{"formula": "rhombohedral BaLaNO", "sg": "#160", "xc": "r2SCAN+rVV10", "volume [Å³/atom]": 20}
{"formula": "HfFe6Ga6", "sg": "Immm", "case": "neutral Ga vacancy (site 3 of 3), 26-atom cell, from the pure elements", "xc": "r2SCAN", "formation energy [eV]": 2.6}
{"formula": "rock-salt KCl", "case": "O substituting for Cl, 25% O-doped", "xc": "r2SCAN", "remark": "doubtful", "largest spin moment on one atom [μB]": 0.805}
{"formula": "(110)-oriented orthorhombic NbPt2 surface", "sg": "#71", "case": "6.8 Å thick film", "xc": "MACE-MPA-0 (machine-learned potential)", "surface energy [J/m2]": 1.8}
{"formula": "YInN2", "sg": "Pmmm", "xc": "r2SCAN", "volume [Å³/atom]": 14}
{"formula": "Cr2PtRh5", "sg": "P4/mmm", "case": "far pair", "xc": "r2SCAN-L", "remark": "doubtful: it includes the strain energy of another functional's geometry", "interaction energy of the pair (negative for attraction) [eV]": 0.018}
{"formula": "Mg2ZnO3", "sg": "Cmc21", "case": "(100) surface, 4.9 Å film", "xc": "r2SCAN", "electron affinity [eV]": 2.6}
{"formula": "tetragonal WSi", "sg": "#129", "xc": "PET-OMat-S (machine-learned potential)", "volume [Å³/atom]": 14}
{"formula": "(010)-oriented orthorhombic ordered Mg0.5Cd0.5S surface", "sg": "#26", "case": "14.1 Å thick film", "xc": "r2SCAN", "ionization potential [eV]": 6.6}
{"formula": "rhombohedral AgBr3", "sg": "#166", "xc": "PET-OMAD-S (machine-learned potential)", "formation energy [eV/atom]": -0.3}
{"formula": "orthorhombic TiWMoCo5", "sg": "#38", "xc": "TM", "magnetic moment [μB/atom]": 0.2}
{"formula": "cubic Ba2WInO6", "sg": "#225", "case": "neutral H interstitial defect, calculated in a cell of 30 atoms", "xc": "r2SCAN", "density of states within about 0.4 eV of the Fermi level [states/eV per atom]": 0.506}
{"formula": "monoclinic La2CrO6", "sg": "#15", "case": "F substituting for O (site 3 of 3), 1 of 24 replaced", "observed": "undoped La2CrO6 (C2/c): band gap 2.39 eV (powder, diffuse reflectance absorption edge)", "xc": "r2SCAN+rVV10", "remark": "doubtful", "calculated widest gap near the Fermi level [eV]": 1.986}
{"formula": "Sr2Pd", "sg": "I4/mmm", "case": "Au substituting for Pd, 1 in 9", "xc": "r2SCAN+SOC", "remark": "doubtful: it includes the strain energy of another functional's geometry", "substitution energy [eV]": -0.5}
{"formula": "trigonal KNiAu3C6N6", "sg": "#149", "case": "B substituting for C, 1 of 12 replaced", "xc": "HSE06", "calculated widest gap near the Fermi level [eV]": 1.697, "calculated gap between filled and empty levels [eV]": 1.228, "net spin moment of the cell [μB]": 3, "largest spin moment on one atom [μB]": 1.764}
{"formula": "(100)-oriented monoclinic RhCuSe4 surface", "sg": "#10", "case": "9.6 Å thick film", "xc": "r2SCAN", "work function [eV]": 5.9}